With PET-OMAD-S (machine-learned potential), we obtain for Ba2AuSbS4 [Pmmm] a lowest optical phonon frequency at Γ (imaginary shown as negative) of -90.88 cm^-1.

Calculations on MgO [Fm-3m] (uniaxial strain ε = -3% along [111]) with GGA-PBE yield a hole effective mass (harmonic mean over directions) of 0.854 m₀, an energy difference ΔE with respect to the unstrained lattice of 8.979 meV per atom and an axial stress under uniaxial loading (tensile positive) of -9.708 GPa.

With PBE+U, we obtain for Eu2PtCu2Si5 [Ibam] a total magnetic moment per atom of 1.4 μ_B/atom.

With GGA-PBE, we obtain for Cr2OSBr2 [Pmm2] a largest local magnetic moment (spin contribution) of 3.306 μ_B.

Calculations on MoSn2 [P6422] with MACE-MPA-0 (machine-learned potential) yield a lowest optical phonon frequency at Γ (imaginary shown as negative) of 66.32 cm^-1.

With GGA-PBE, we obtain for a sheet of AlB3N2P2 an E_vac − E_VBM of 5.3 eV.

Calculations on TiNi2AuZn2 [P4mm] ((100) biaxial strain, ε∥ = -2.4%, ε⊥ = 0) with WC yield a D(E) averaged from about 0.2 eV below to about 0.2 eV above EF of 0.703 states/eV per atom.

With GGA-PBE, we obtain for wurtzite AlSb [P63mc] a conduction-band effective mass of 0.15 m₀. As measured, AlSb (F-43m) has an electron mass of 0.3 m_e (approximate).

With MACE-MPA-0 (machine-learned potential), we obtain for Pb2HfSnO6 [P4/mmm] an elastic stiffness coefficient c44 of 70.69 GPa, a VRH Poisson's ratio of 0.285, a longitudinal sound velocity vl (polycrystalline) of 5.283 km/s, a polycrystalline shear wave velocity of 2.895 km/s and an elastic Debye temperature θD of 397.1 K.

Calculations on Au3Cd [Fm-3m] with r²SCAN yield a unit-cell edge length a of 6.632 angstrom, a ρ_calc of 16.02 g/cm3 and a ⟨dNN⟩ of 2.872 angstrom.

With SevenNet-l3i5 (machine-learned potential), we obtain for ZnGaPS [R3m] (-0.5% biaxial strain in the (0001) plane) a cell volume per atom of 20 Å^3/atom.

Calculations on W4S7Te [Cm] (-1.6% uniaxial strain along [100]) with PET-MAD-S 1.6+D3(BJ) (machine-learned potential) yield an energy difference ΔE with respect to the unstrained lattice of 3.329 meV per atom and an axial stress under uniaxial loading (tensile positive) of -3.507 GPa.

With GGA-PBE, we obtain for Y3Sc2AlN6 [P3m1] (+1.2% uniaxial strain along [11-20]) a mean transverse normal strain of -0.288 %.

Calculations on CdZn2Se3 [P3m1] (33% unlike-species pairs, P3m1 ordering) with HSE06@PBE yield a calculated energy band gap of 1.7 eV.

With rigid-ion Morse (force field), we obtain for MgZnSiO4 [Imma] (+2.4% axial strain along [010] at fixed cross-section) an energy difference ΔE with respect to the unstrained lattice of 5.264 meV per atom and an axial stress under uniaxial loading (tensile positive) of 7.143 GPa.

With HSE06@PBE, we obtain for Mg2Zn2Se3Te [Cm] (with the lattice vectors of Mg2Cd2Se3Te) a calculated energy band gap of 1.8 eV.

Calculations on NaCu7O4 [C2/m] with PBE+D4 yield a conduction-band effective mass of 1.60 m₀.

Calculations on ScPO4 [I-4] (+2.4% equibiaxial strain in (001)) with HSEsol yield a calculated lowest direct bandgap of 6.657 eV.

Calculations on WSSe [P-3m1] (-1% equibiaxial strain in (0001)) with GGA-PBEsol yield a calculated energy band gap of 0.2 eV. In the lab, WSSe (P3m1) shows an optical gap of 1.89 eV (film, 1 layer, 4 K, reflectance contrast and photoluminescence).

Calculations on NiO [R-3m] (+3% biaxial strain in the (0001) plane, other dimensions held) with AM05+U yield a largest local magnetic moment (spin contribution) of 1.685 μ_B. As measured, unstrained NiO (rhombohedral, R-3m) has an ordered moment of 2 μB (for Ni, neutron diffraction).

With r²SCAN, we obtain for Ti2SiGe3 [C222] a ΔEf of -0.4 eV/atom.

Calculations on In2AlAsSb2 [P3m1] (at p = 6 GPa) with GGA-PBEsol yield a unit-cell edge length a of 4.291 angstrom, a c-axis lattice parameter of 10.47 angstrom, a ρ_calc of 5.723 g/cm3, a ⟨dNN⟩ of 2.562 angstrom, a d_min(As–first shell) of 2.394 angstrom and a longest center-to-vertex distance in the As coordination polyhedron of 2.593 angstrom.

Calculations on In4SbP3 [P-43m] ((001) biaxial strain, ε∥ = +2.4%, ε⊥ = 0) with GFN1-xTB (tight binding) yield a lowest optical phonon frequency at Γ (imaginary shown as negative) of 39.57 cm^-1.

With GGA-PBE, we obtain for CdNiSe2 [R3m] (+0.8% equibiaxial strain in (0001)) a total magnetic moment per atom of 0.3 μ_B/atom.

With GGA-PBEsol, we obtain for Rb2FCl [P4/mmm] a cell volume per atom of 30 Å^3/atom.

With HSE06@PBE, we obtain for W2Se3S [Cm] (-1.5% equibiaxial strain in (100)) a calculated energy band gap of 1.4 eV.

With DFT-LDA, we obtain for MoSSe [P-6m2] (-0.75% equibiaxial strain in (0001)) a cell volume per atom of 18 Å^3/atom.

With GGA-PBE, we obtain for Cs2CO3 [P63/mcm] (remark: doubtful: it includes the strain energy of another functional's geometry) a ΔEf of -1.7 eV/atom. When Cs2CO3 (P21/c) is measured, the formation enthalpy is -1119 kJ/mol, or -1.933 eV/atom (298 K).

Calculations on Ti4Si3Ge [P2/m] (at p = 5 GPa) with DFT-LDA yield a cell volume per atom of 14 Å^3/atom.

Calculations on LaSiGeTaO8 [I-4m2] with HSE yield a calculated lowest direct bandgap of 4.728 eV.

With optB86b-vdW+U, we obtain for KNaCr2Se4 [C2/m] (alternating spin-up and spin-down (100) planes) (remark: doubtful: it includes the strain energy of another functional's geometry) a total energy with respect to the ferromagnetically initialized calculation of 0.45 meV per Cr atom.

Calculations on GaAlNSb [R3m] with AM05 (remark: doubtful) yield an average Fermi velocity of 4.974 10⁵ m/s.